Calculated properties

When Ge11O48Sn12Te in Cmmm, No. 65 is calculated with B3LYP, the E_f is -1.6 eV/atom. We ran RPBE on the Co5Cr2Ge5TiW2 (0 1 0) surface in Imm2, No. 44 and found that its nitrogen adsorption energy calculated with the RPBE functional is -0.32 eV. When Y2Ge5 in Immm is calculated with r²SCAN, the magnetic moment per atom is 0.0 μB per atom. When BeCu2GeS4 in I-42m, No. 121 is calculated with r²SCAN, the volume per atom is 17 A^3/atom. We ran the study of doping limits (r2SCAN+rVV10, against HSE06's band edges) on Br6Na3Sb in P2_1/c, No. 14 and found that its n-type doping limit (E_CBM − EF) is 2.17 eV. When NaO3P in C2/c, No. 15 is calculated with HSE, the calculated minimum direct band gap is 7.06 eV. We ran HSE06+D3 on CuGaSi2P4 in I-42m and found that its E_f is -0.3 eV/atom. When O12SnV4 in C2, No. 5 is calculated with r²SCAN, the magnetic moment per atom is 0.0 μB per atom. We ran r2SCAN+U on BaPbCdF6 in P3m1 and found that its volume per atom is 17 A^3/atom. As measured, Dy2O3 (Ia-3) has a volume of 15.01 Å³/atom (diffraction). When Dy2O3 in R-3m, No. 166 (no spin) is calculated with r²SCAN, the volume per atom is 14 A^3/atom. We ran a hybrid's calculation of manganese's light (HSE06 ΔSCF on r2SCAN+U's structure, scaled to measurement) on Cs3F5Zn in I4/mcm, No. 140 and found that its Mn²⁺ photoluminescence (PL) energy is 1.99 eV. We ran HSE on Ga2O5Si in Pnnm, No. 58 and found that its magnetic moment per atom is 0.0 μB per atom. We ran r2SCAN+U on BeO40Ti16V7 in P1, No. 1 and found that its E_f is -3.0 eV/atom. When In2N5Sc6 in P6_3/mmc, No. 194 is calculated with r²SCAN, the volume per atom is 14 A^3/atom. When Cs2H6KY in R-3m, No. 166 is calculated with an estimate of Ce³⁺'s light (r2SCAN+U ΔSCF and a learned potential's force constants), the estimated Ce³⁺ Stokes shift is 0.37 eV and the predicted full width at half maximum of each of the two Ce³⁺ emission sub-bands at 300 K is 362 meV. We ran r²SCAN on GeSiTe2Zr2 in P-4m2, No. 115 and found that its mass density is 6.33 g/cm3, its E_hull (compound itself excluded from the hull) is 3 meV/atom, its cohesive energy is 4.97 eV/atom and its DOS(EF) is 0.22 per eV per atom.